Task: estimate the GGA-PBEsol result for ordered HgTe₀.₅Se₀.₅ (P-4m2).
Answer: density 7.943 g/cm3, average nearest-neighbor distance 2.716 angstrom, Te–neighbour distance averaged over the 4 closest atoms 2.799 angstrom and Se–neighbour distance averaged over the 4 closest atoms 2.689 angstrom

Q: What does GGA-PBEsol give for Mo2 Nb1 (I4/mmm)?
A: The density is 9.854 g/cm3, the average nearest-neighbor distance is 2.730 angstrom, the a-axis lattice constant is 3.169 angstrom, the c lattice constant is 9.560 angstrom and the mean distance d_avg of the 8 nearest atoms from the Mo site is 2.740 angstrom.

Task: estimate the GGA-PBEsol result for C3 Nb1 Ti2 (P-3m1).
Answer: density 6.045 g/cm3, average nearest-neighbor distance 2.168 angstrom, a-axis lattice constant 3.080 angstrom, c lattice constant 7.513 angstrom and mean distance d_avg of the 6 nearest atoms from the Nb site 2.200 angstrom

Task: estimate the GGA-PBEsol result for B2 YCu.
Answer: density 6.304 g/cm3, average nearest-neighbor distance 2.966 angstrom, a-axis lattice constant 3.425 angstrom and mean distance d_avg of the 8 nearest atoms from the Cu site 2.966 angstrom
As measured, it has a = 3.476 Å.

Task: estimate the GGA-PBEsol result for face-centered cubic metallic lithium (biaxially strained by +2.4% in the (110) plane).
Answer: density 0.556 g/cm3, average nearest-neighbor distance 2.990 angstrom, smallest first-neighbour distance of lithium 2.990 angstrom, maximum distance from Li to its first-shell neighbors 3.132 angstrom and strain perpendicular to the (110) plane -2.239 %
As measured, unstrained Li (ccp, Fm-3m) has a density of 0.5445 g/cm³ (78 K).

Task: estimate the GGA-PBEsol result for CsCl-type RuTi.
Answer: density 8.755 g/cm3, average nearest-neighbor distance 2.638 angstrom, a-axis lattice constant 3.046 angstrom and mean distance d_avg of the 8 nearest atoms from the Ti site 2.638 angstrom
As measured, RuTi (Pm-3m) has a = 3.07 Å (B2).

Q: What does GGA-PBEsol give for Hf2Au (I4/mmm)?
A: The density is 15.54 g/cm3, the average nearest-neighbor distance is 2.935 angstrom, the a-axis lattice constant is 3.207 angstrom, the c lattice constant is 11.51 angstrom and the mean distance d_avg of the 12 nearest atoms from the Au site is 3.026 angstrom.
Measurements on it find a = 3.231, c = 11.606 Å (X-ray powder diffraction).

Task: estimate the GGA-PBEsol result for C1 Cd1 Ti3 (Pm-3m).
Answer: density 6.041 g/cm3, average nearest-neighbor distance 2.270 angstrom, a-axis lattice constant 4.192 angstrom and mean distance d_avg of the 12 nearest atoms from the Cd site 2.964 angstrom
In the lab, C1 Cd1 Ti3 (Pm-3m) shows a = 4.229 Å (cubic antiperovskite).

Task: estimate the GGA-PBEsol result for Ca1 Rb1 Sb1 (P4/nmm).
Answer: density 3.440 g/cm3, average nearest-neighbor distance 3.320 angstrom, a-axis lattice constant 5.332 angstrom, c lattice constant 8.398 angstrom and mean distance d_avg of the 4 nearest atoms from the Sb site 3.139 angstrom

Task: estimate the GGA-PBEsol result for WVN2 (P-6m2).
Answer: density 11.78 g/cm3, average nearest-neighbor distance 2.104 angstrom, a-axis lattice constant 2.802 angstrom, c lattice constant 5.449 angstrom and mean distance d_avg of the 6 nearest atoms from the V site 2.093 angstrom

Task: estimate the GGA-PBEsol result for Al1 As3 In2 (P-3m1).
Answer: density 6.306 g/cm3, average nearest-neighbor distance 2.727 angstrom, a-axis lattice constant 3.916 angstrom, c lattice constant 9.545 angstrom and mean distance d_avg of the 6 nearest atoms from the As site 2.767 angstrom

Q: What does GGA-PBEsol give for C1 N3 Ti4 (Pm-3m)?
A: The density is 5.400 g/cm3, the average nearest-neighbor distance is 2.113 angstrom, the a-axis lattice constant is 4.226 angstrom, the C–neighbour distance averaged over the 6 closest atoms is 2.113 angstrom and the N–neighbour distance averaged over the 6 closest atoms is 2.113 angstrom.